formula, space group, system, theory, remark, result, observed
gas-phase DEA reaction NbOF₃ + e⁻ → NbF₃ + O⁻, -, -, CCSD(T)//ωB97X-D3(BJ), not checked against measurements; some of this molecule's thresholds have a large triples correction; a ground state's spin is unsure, 0 K thermochemical threshold energy 6.49 eV, -
β-Si3N4(0001) with 6.0 NH2 and 6.0 NH per nm², -, "band of the bend of NH bonded to two Si (the highest in wavenumber of 3 such; one mode per cell) at the reacting site after the step N-H* + SiMe3Cl → N-SiMe2Cl* + CH4, 1.5 nm² cell", PBEsol, not checked against measurements; the product may have lower forms, surface-normal component of the infrared intensity per cell 85 km/mol, -
SrGa2H2, P-3m1, -, r²SCAN, -, lattice parameter along the a axis 4.377 angstrom; unit-cell edge length c 4.724 angstrom, "a = 4.393, c = 4.699 Å"
the gas-phase dissociation NbF5(OH2) → NbF4(OH2) + F, -, -, B2GP-PLYP-D3(BJ)//ωB97X-D3(BJ), not checked against measurements, bond dissociation energy at 0 K 5.39 eV, -
unsupported 6-cation-layer (101) slab cleaved from ferroelectric o-HfO₂ (Pca21), -, "polar axis: c, cell area: 36 Å², adsorbed H₂O: 3 per face, H⁺ moved from positive to negative face: 1", PBEsol on r²SCAN+rVV10 geometries, not checked against measurements, "specific surface energy (mean of both faces, relative to the crystal and free H2O at 0 K) -0.20 J/m²; E_form from bulk monoclinic P21/c and free molecular H₂O at 0 K -14.7 meV per cation; parent-crystal ΔE vs. bulk monoclinic (P21/c) 60.0 meV per cation; ΔE per cell for H₂O uptake by the bare film (ΔE < 0 is favorable) -9.757 eV", -
elementary step CNH* → NH* + C* on CoSi(100) with mixed Co/Si termination, -, -, harmonic transition-state theory on r²SCAN+rVV10//rev-vdW-DF2, the same calculation in rev-vdW-DF2 missed its lab check on barriers; the slab's lower magnetic state isn't used, lg(k_fwd/s⁻¹) at 200 °C -9.1; lg(k_fwd/s⁻¹) at 300 °C -5.7; lg(k_fwd/s⁻¹) at 400 °C -3.3, -
"thermal ALD of Ni2Si on Ni-terminated δ-Ni2Si(100) (axes b < a < c) from Ni(CH2CHCH2)Cp, then SiH2I2", -, "doses: 10 Pa for 2 s then 100 Pa for 10 s, with 5 s purges", a mean-field microkinetic model on RPBE//rev-vdW-DF2 (worse than guessing on published processes), "this model missed its lab check; growth from the precursor alone may be false; the precursor already loosens a ligand as it lands; the model has no sink for the precursor's carbon, so any that stays limits growth; some by-products' volatility is assumed; saturation is unsure, as dense layers rebuild the surface; no growth of Ni2Si, with solid C favoured; that may be false, as this functional puts deposition too far uphill; a gap in growth may be false, as a full layer can jam in the model", net Ni gain per ALD cycle at a substrate temperature of 300 °C 0.00 atoms/nm²; net Si gain per ALD cycle at a substrate temperature of 300 °C 0.0076 atoms/nm²; net Ni gain per ALD cycle at a substrate temperature of 400 °C 0.0057 atoms/nm²; net Si gain per ALD cycle at a substrate temperature of 400 °C 0.011 atoms/nm², -
"hydroxylated monoclinic ZrO2(-111), with 4.5 bridging OH per nm²", -, "reaction [C5H7O2]* + Ru(EtCp)2 → EtCp* + [C5H7O2]Ru(EtCp)* (Ru(EtCp)2 = bis(ethylcyclopentadienyl)ruthenium) at a full inhibitor layer of acetylacetone (enol) (bound by Hacac + OH* → C5H7O2* + H2O; 3.0 per nm²), 1.33 nm² cell", r²SCAN+rVV10, "not checked against measurements; from a constrained structure, not a true saddle", transition-state energy relative to the separated reactants 5.32 eV; ΔE‡ (from the adsorbed state) 6.02 eV, -